hafnium zirconium tin oxide HfZrSnO6 in P3m1, at 7.5 GPa; PET-OMat-S (machine-learned potential); volume: 10.8 Å³/atom
BiAlPAs in P3m1; DFT-PBE; volume: 28.4 Å³/atom
Nowotny–Juza LiZnP, +1% uniaxial strain along [001]; DFT-PBE; εs: 16.4 [expt.: unstrained LiZnP (zincblende, F-43m): static permittivity = 9.6]
lithium chromium molybdenum oxide LiCrMo2O8 in P-1; PBE+U; highest spin moment of any atom: 2.900 μB [expt.: ordered moment = 2.3 μB (for Cr, low-temperature neutron diffraction)]
intermetallic MnFe4Co2Ni3 in P4mm; DFT-PBE; density of states within about 0.2 eV of the Fermi energy: 1.048 states/eV per atom; spin polarization near EF: -13.28 %; highest spin moment of any atom: 2.629 μB
Ga2Al2PAs3 in P-4m2, +0.5% biaxial strain in the (001) plane; DFT-r2SCAN; out-of-plane strain ε⊥ for the (001) orientation: -0.479 %
La2FeScO6 in P4/mmm; DFT-PBEsol; density of states within about 0.2 eV of the Fermi energy: 0.400 states/eV per atom; spin polarization near EF: -77.44 %
rock-salt NaCl in Fm-3m; PBEsol+SOC; volume: 22.0 Å³/atom [expt.: volume = 21.99 Å³/atom (293 K, diffraction)]
manganese palladium fluoride MnPdF4 in I4/mcm; PBE+U; volume: 12.8 Å³/atom
lanthanum copper sulfide LaCuS2 in P2_1/c, +2% uniaxial strain along [010], other dimensions held; DFT-PBE; mh* (harmonic average over directions): 0.513 m0; E_strained − E_unstrained: 3.460 meV per atom; σ (uniaxial, tension positive): 2.556 GPa
delafossite AgCoO2 in R-3m; WC; volume: 10.4 Å³/atom
strontium scandium tantalum oxide Sr2ScTaO6 in Amm2; DFT-PBEsol; a-axis lattice constant: 8.138 Å; b: 5.698 Å; c lattice constant: 5.700 Å; ρ: 6.246 g/cc; average nearest-neighbour interatomic distance: 2.120 Å
cesium bismuth molybdenum oxide CsBiMo2O8 in P-3m1, on the lattice of CsInMo2O8; DFT-r2SCAN (remark: doubtful); mh* (harmonic average over directions): 1.807 m0
chromium boride Cr3B4 in Immm, +3% biaxial strain in the (100) plane; optB86b-vdW; density of states within about 0.2 eV of the Fermi energy: 0.689 states/eV per atom; E_strained − E_unstrained: 27.78 meV per atom; average in-plane normal stress (+ tensile, − compressive): 18.19 GPa
scandium cobalt germanide Sc4Co7Ge6 in Im-3m; DFT (LDA); volume: 13.2 Å³/atom
ScAlTe2H2 in Pmm2; DFT-PBEsol; volume: 16.8 Å³/atom
scandium yttrium nitride Sc3Y2N5 in I4/mmm; PET-OMAD-S (machine-learned potential) (remark: without LO-TO splitting); highest optical phonon frequency at Γ: 654 1/cm
gallium aluminum antimonide Ga3AlSb4 in P3m1; PET-OMAD-S+D3(BJ) (machine-learned potential); volume: 27.6 Å³/atom
tantalum chromium carbide Ta2CrC3 in Immm, +2% biaxial strain in the (001) plane; DFT-PBEsol; a-axis lattice constant: 3.159 Å; b: 4.458 Å; c lattice constant: 9.030 Å; ρ: 11.75 g/cc; average nearest-neighbour interatomic distance: 2.160 Å; minimum first-shell distance around Ta: 2.178 Å
wurtzite CdSe; rev-vdW-DF2 (remark: without LO-TO splitting); highest optical phonon frequency at Γ: 178 1/cm
Ga2BAs3 in P3m1; CHGNet 0.3.0 (machine-learned potential); c44: 15.82 GPa; Poisson's ratio (Voigt–Reuss–Hill average): 0.408; empirical Vickers hardness estimate: 2.351 GPa; longitudinal sound velocity vl (polycrystalline): 4.377 km s⁻¹; aggregate shear-wave velocity VS: 1.728 km s⁻¹; ΘD (elastic): 215.1 K
Mo2Co3Pt3 in Pmmm; RPBE; net magnetization: 0.28 μB/atom
Na2Mn2AsSb in P4mm; DFT-PBE (remark: doubtful: it includes the strain energy of another functional's geometry); E_f: -0.30 eV atom⁻¹
intermetallic Fe3Pt2Pd3Cu4 in P2/m; PET-OMat-S (machine-learned potential) (remark: not the ground state; without LO-TO splitting); highest optical phonon frequency at Γ: 222 1/cm